DFT results

We ran r²SCAN on Ti$_2$InN in P6$_3$/mmc and found that its percent change of axes for 1 percent of volume (a) is 0.36 and its percent change of axes for 1 percent of volume (c) is 0.28.
When CaAlAsO in P6$_3$mc is calculated with r²SCAN, the rms displacement at 298 K (Ca, c) is 0.101 Å, the rms displacement at 298 K (Ca, perpendicular to c) is 0.087 Å, the rms displacement at 298 K (Al, c) is 0.080 Å, the rms displacement at 298 K (Al, perpendicular to c) is 0.084 Å, the rms displacement at 298 K (As, c) is 0.090 Å and the rms displacement at 298 K (As, perpendicular to c) is 0.077 Å.
We ran r2SCAN+rVV10 on Cr$_2$Se$_3$S in P3m1 (at T = 600 K) and found that its lattice thermal conductivity within one 100 nm grain (a) is 12 W/(m K), its lattice thermal conductivity within one 100 nm grain (b) is 12 W/(m K) and its lattice thermal conductivity within one 100 nm grain (c) is 0.38 W/(m K).
We ran r²SCAN on YAgW2O8 in C2/m (at 600 K) and found that its median free path (heat carriers) is 1.1 nm, its median speed (heat carriers) is 1.6 km/s and its median lifetime (heat carriers) is 0.83 ps.
We ran PBEsol+SOC on MgPdPt$_4$Sb in P4/mmm and found that its plasma energy is 4.2 eV, its root mean square Fermi speed is 0.54 ×10⁶ m/s, its coupling weighted logarithmic mean phonon energy is 11 meV, its coupling weighted root mean square phonon energy is 14 meV, its lambda times mean square phonon energy is 39 meV² and its phonon energy below which half of lambda lies is 12 meV.
When PdPtTeO$_6$ in P-31c (at T = 300 K) is calculated with r²SCAN, the median speed (heat carriers along the worst direction) is 1.8 km/s and the median lifetime (heat carriers along the worst direction) is 34 ps.
We ran PBEsol+SOC on TaPt$_2$ in Cmcm and found that its phonon-limited resistivity at 300 K is 27.0 μΩ cm.
We ran r2SCAN+rVV10 on BaMgS$_2$ in Pmmn (at T = 300 K) and found that its lattice thermal conductivity within one 100 nm grain (a) is 2.4 W/(m K), its lattice thermal conductivity within one 100 nm grain (b) is 3.6 W/(m K) and its lattice thermal conductivity within one 100 nm grain (c) is 1.3 W/(m K).
We ran r²SCAN on HfZrON2 in I4mm (at 300 K) and found that its frequency below which heat is carried (50%) is 54 cm-1 and its frequency below which heat is carried (90%) is 258 cm-1.
We ran r²SCAN on ThMg2 in Fd-3m and found that its superconducting gap is 0.26 meV, its gap spread is 53 %, its London penetration depth is 69 nm, its coherence length is 200 nm, its Sommerfeld coefficient with phonon enhancement is 9.3 mJ/(K² mol of formula units) and its states of both spins at Fermi level is 0.79 per eV per atom.
When holes in PrBi$_2$O$_4$Cl in P4/mmm is calculated with r2SCAN+SOC, the highest power factor over relaxation time (300 K) is 14 ×10¹⁰ W/(m K² s), the highest power factor over relaxation time (600 K) is 37 ×10¹⁰ W/(m K² s) and the highest power factor over relaxation time (900 K) is 51 ×10¹⁰ W/(m K² s).
We ran r²SCAN on TiSn(BO$_3$)$_2$ in R-3 (remark: has imaginary modes; without LO-TO splitting) and found that its highest zone-center phonon is 1223 cm⁻¹.
We ran r2SCAN+U on CaFeO$_2$Cl in C2/m and found that its nearest neighbours (Fe–O) is 1.89 Å, its nearest neighbours (Ca–O) is 2.28 Å and its nearest neighbours (Ca–Cl) is 2.82 Å.
We ran r²SCAN on Sr$_7$Zr(BO$_3$)$_6$ in R-3 (remark: without LO-TO splitting) and found that its highest zone-center phonon is 1367 cm⁻¹.
We ran r²SCAN on Li$_5$Tl$_2$ in R-3m and found that its superconducting gap is 0.20 meV, its gap spread is 30 %, its London penetration depth is 43 nm, its coherence length is 560 nm, its Sommerfeld coefficient with phonon enhancement is 8.6 mJ/(K² mol of formula units) and its states of both spins at Fermi level is 0.33 per eV per atom.
When In$_2$TeSe$_4$ in I4/m is calculated with r2SCAN+rVV10, the volume is 28.5 Å³ per atom.
We ran r2SCAN+SOC on holes in In$_3$AlO$_6$ in R-3 and found that its Seebeck coefficient at 900 K (doping 1e+18 per cm³) is 851 μV/K, its Seebeck coefficient at 900 K (doping 1e+19 per cm³) is 652 μV/K, its Seebeck coefficient at 900 K (doping 1e+20 per cm³) is 454 μV/K and its Seebeck coefficient at 900 K (doping 1e+21 per cm³) is 256 μV/K.
When Mg2Cd3TeS4 in I-4m2 is calculated with HSE06+SOC, the undoped Seebeck coefficient (900 K) is -451 μV/K.
When CaLaGaO4 in Pnma is calculated with r²SCAN, the volume is 15.5 Å³ per atom. Measurements on CaLaGaO4 (Pna21) find a volume of 15.49 Å³/atom (diffraction).
We ran r2SCAN and HSE06 on CuPtF6 in P-1 and found that its highest polar longitudinal frequency is 650 cm-1.
When SrMnO(BO$_3$) in Pnma (at T = 600 K) is calculated with r2SCAN+U, the median free path (heat carriers) is 9.5 nm, the median speed (heat carriers) is 2.8 km/s and the median lifetime (heat carriers) is 2.9 ps.
We ran r²SCAN on La3AlCrS7 in P21 and found that its isochoric specific heat at 298 K is 0.379 J/(g K).
We ran r²SCAN on SrZrSi2O7 in C2 and found that its elastic constant (C44) is 84.8 GPa, its elastic constant (C55) is 92.8 GPa, its elastic constant (C66) is 52.5 GPa, its elastic constant (C15) is -12.7 GPa, its elastic constant (C25) is 45.2 GPa and its elastic constant (C35) is 20.8 GPa.
We ran r2SCAN+SOC on electrons as charge carriers in Cu$_4$Mo$_5$O$_{17}$ in P-1 (remark: The undoped crystal's own electrons and holes change the coefficient by 10 μV/K or more up to 10¹⁸ per cm³ at 600 K and up to 10¹⁹ at 900 K, and the second set's often at heavier doping and lower temperature too. Those values hang on the gap, and on giving electrons and holes the same relaxation time. r2SCAN usually makes a gap too narrow. HSE06 gives these bands a gap of 1.66 eV; The electrons are so heavy that they may hop rather than move in bands, which the calculation assumes) and found that its highest power factor over relaxation time (300 K) is 4.1 ×10¹⁰ W/(m K² s), its highest power factor over relaxation time (600 K) is 4.5 ×10¹⁰ W/(m K² s) and its highest power factor over relaxation time (900 K) is 5.1 ×10¹⁰ W/(m K² s).